crystal  symmetry  system  experiment  theory  remark  computed band-gap energy [eV]
Cr2OSBr2  Pmmn  at 1 GPa  -  mBEEF  -  1.1
SnIn3Ag8  R3m, rhombohedral  under uniaxial strain of +3% in the [0001] direction  -  r²SCAN+SOC  -  0.0
GaAlAg6Mg8  I4/mmm, tetragonal  -  -  HSE06  -  0.0
GaSbAl4N2P4  Cm, monoclinic  -  -  r2SCAN  -  0.8
Si2SO3  C2, monoclinic  38% unlike-species pairs, C2 ordering  -  HSE06  -  6.0
copper(I) dicyanamide  Pnma, orthorhombic  -  -  HSE06  doubtful: it relaxed to a cell whose proportions differ from the given one's by over 8%  4.7
Co  P4132  -2.4% biaxial strain in the (001) plane  unstrained Co (P63/mmc): band gap 0 eV (a metal, no gap)  HISS  -  0.0
TiMn2S4  Cm, monoclinic  -0.8% isotropic strain within the (001) plane  -  PBEsol+DMFT  -  0.0
Sn2Cu4Sr  I4/mcm, tetragonal  +1.2% isotropic strain within the (001) plane  -  HSE06  -  0.0
Ge3Bi2Te6  R-3m  +1.8% shear strain between [1-100] and [0001]  unstrained Ge3Bi2Te6 (R-3m): band gap 0.24 eV (0 K, intrinsic conductivity against temperature)  HSE06  -  1.0
HNiOCl  Cm, monoclinic  moments aligned in the same direction  -  HSE06  -  4.4
C14H14Cl2HgN2O  P-1, triclinic  under 3 GPa pressure  -  DD-r²SCANH  -  4.0
tantalum phosphide  I4_1md, tetragonal  +1.6% axial strain along [110] at fixed cross-section  unstrained TaP (I41md): band gap 0 eV (metallic, no gap)  HISS+SOC  -  0.0
Cr4Ge2CN  P-3m1  no spin  -  r2SCAN  -  0.0
CuAg3Se2  R32, rhombohedral  -  -  TPSS  -  0.0
bismuth selenobromide  P2_1/m, monoclinic  -  BiSeBr (Pnma): optical gap 1.5 eV (light polarised E parallel to c)  PBE0  -  2.5
PtV2S6  C2/m  +2% uniaxial strain along [010], other dimensions held  -  HSE06+D3(BJ)  -  0.0
C3H9ClSi  P2_1/m, monoclinic  under 2 GPa pressure  -  TM  -  6.3
AgNiCoSb4  C2/m, monoclinic  +1% isotropic strain within the (010) plane  -  TM  -  0.0
Au4LuYO8  I-4, tetragonal  at the lattice parameters of YLuCu4O8  -  PBEsol  -  0.0
Zn3STe2  Imm2, orthorhombic  -  -  r2SCAN  -  1.6
Y4SnPTe2  P2/m  -  -  r2SCAN  -  0.0
Cs2K2CdAsP  R-3m  R-3m order with 0% unlike pairs  -  r2SCAN  -  0.9
Pd4FeMn3  P4/mmm, tetragonal  -  -  PBEsol  not the ground state  0.0
BaAgPb6  P4/mmm  -  -  BEEF-vdW  -  0.0
Al4In2As3P3  P3m1, trigonal  (0001)-plane biaxial strain: +1.5%, cell clamped out of plane  -  HSE06  -  1.6
Nb3P4  Immm, orthorhombic  -  -  r2SCAN  -  0.0
CS14  R-3m  +1.5% biaxial strain in the (0001) plane  -  BEEF-vdW  -  2.6
C15 Co2Y  -  -  band gap 0 eV (a metal, no gap)  rev-vdW-DF2  -  0.0
TiPt2CoGe2  P-6m2  at 3 GPa  -  HSE06  -  0.0
Zn8Pd3  C2/m, monoclinic  -  -  HISS  -  0.0
Sr2YBiO2Te3  Cm  +2.4% biaxial strain in the (001) plane, other dimensions held  -  r2SCAN  -  2.2